Simulation summary

Calculations on Ca2AsH in Cmcm with r²SCAN yield a theoretical widest gap near the Fermi level of 1.395 eV and a theoretical gap between filled and empty levels of 1.395 eV.
With AM05, we obtain for Ga6N3P2As in C222 a theoretical widest gap near the Fermi level of 0.747 eV and a theoretical gap between filled and empty levels of 0.747 eV.
With PBEsol, we obtain for a mercury-for-gallium substitution in InGa2AlP4 in P-42m (1 out of 8) a theoretical widest gap near the Fermi level of 1.208 eV and a theoretical gap between filled and empty levels of 0.000 eV.
As measured, undoped TeO2 (P41212) has an optical gap of 3.5 eV. Calculations on a lithium-for-tellurium substitution in paratellurite (tellurium(IV) oxide) (dopant: Li, 25%) with TASK yield a theoretical widest gap near the Fermi level of 1.569 eV and a theoretical gap between filled and empty levels of 0.000 eV.
Experiment gives Hg2TeBr3 (P21/c) a band gap of 2.03 eV (optical absorption edge). Calculations on Hg2TeBr3 in P21/c with PBE0 yield a theoretical widest gap near the Fermi level of 3.300 eV and a theoretical gap between filled and empty levels of 3.300 eV.
As measured, ZnGeP2 (I-42d) has a band gap of 2.2 eV (chalcopyrite, 0 K, direct). With r2SCAN+SOC, we obtain for chalcopyrite zinc germanium diphosphide a theoretical widest gap near the Fermi level of 1.420 eV and a theoretical gap between filled and empty levels of 1.420 eV.
Calculations on a neutral iodine monovacancy in Tl2SeI4 in I4/mmm (periodic cell with 28 atoms) with PBEsol yield a theoretical widest gap near the Fermi level of 0.382 eV and a theoretical gap between filled and empty levels of 0.382 eV.
With HISS, we obtain for PbCd3Se4 in Pm a theoretical widest gap near the Fermi level of 1.471 eV and a theoretical gap between filled and empty levels of 1.471 eV.
With HSE06, we obtain for a neutral indium monovacancy (site 1 of 3) in In3Ga2Al2As7 in P1 (periodic cell with 28 atoms) a theoretical widest gap near the Fermi level of 0.924 eV and a theoretical gap between filled and empty levels of 0.000 eV.
With HSE06, we obtain for Mg substituting for Cd (site 5 of 5) in Cd5Zn2Se3Te4 in P1 (1 in 10) a theoretical widest gap near the Fermi level of 1.546 eV and a theoretical gap between filled and empty levels of 1.546 eV.
Calculations on a zinc-for-aluminum substitution in AlSnO3 in P-31m (1 out of 6) with LDA yield a theoretical widest gap near the Fermi level of 1.756 eV and a theoretical gap between filled and empty levels of 0.000 eV.
With r²SCAN, we obtain for a sulfur-for-nitrogen substitution (site 2 of 5) in CsSrN9 in C2/c (1 out of 36) a theoretical widest gap near the Fermi level of 1.589 eV and a theoretical gap between filled and empty levels of 1.589 eV.
As measured, undoped SiC (8H, P63mc) has a band gap of 2.86 eV (indirect, exciton gap). With HSE06, we obtain for an iron-for-silicon substitution (site 1 of 4) in 8H-carborundum (dopant: Fe, 12.5%) a theoretical widest gap near the Fermi level of 1.004 eV and a theoretical gap between filled and empty levels of 1.004 eV.
Calculations on a neutral cesium-on-potassium antisite in Cs2KInBr4 in P2/m (periodic cell with 32 atoms) with HSE06 yield a theoretical widest gap near the Fermi level of 3.691 eV and a theoretical gap between filled and empty levels of 3.691 eV.
When undoped PtS2 (P-3m1) is measured, the band gap is 0.7 eV (powder, quoted from Hulliger). With r2SCAN0, we obtain for an iron-for-platinum substitution in 1T-platinum disulphide (dopant: Fe, 11.1%) (remark: doubtful: the moment doesn't fit the electron count, so bands are partly filled on this k-mesh) a theoretical widest gap near the Fermi level of 0.886 eV, a theoretical gap between filled and empty levels of 0.000 eV, a net spin moment of the cell of 1 μB and a largest spin moment on one atom of 1.235 μB.
With HSE06+D3(BJ), we obtain for In2Ga2SSe3 in P1 a theoretical widest gap near the Fermi level of 1.370 eV and a theoretical gap between filled and empty levels of 1.370 eV.